DFT results

Task: estimate the PET-OMAD-S+D3(BJ) (machine-learned potential) result for ordered In₀.₅Al₀.₅P₀.₅As₀.₅ (R3m) (remark: without LO-TO splitting).
Answer: highest-frequency Γ mode without LO–TO splitting 395 cm⁻¹

Task: estimate the DFT (PBEsol) result for Ag3 Al2 Cu3 (R3̄m) (biaxially strained by -1.2% in the (0001) plane).
Answer: out-of-plane strain ε_⊥ for the (0001) orientation 0.957 %

Task: estimate the DFT (PBEsol) result for Ag1 In1 (P3m1) (biaxially strained by +2.4% in the (0001) plane).
Answer: strain-induced change in total energy 5.190 meV per atom and average in-plane stress (tensile positive) 1.653 GPa

As measured, HfO2 (P21/c) has a smallest direct gap of 5.61 eV (monoclinic, powder, 300 K, diffuse reflectance).
Task: estimate the GW (G0W0@PBEsol) result for monoclinic HfO₂ (P2₁/c).
Answer: computed minimum direct band gap 5.854 eV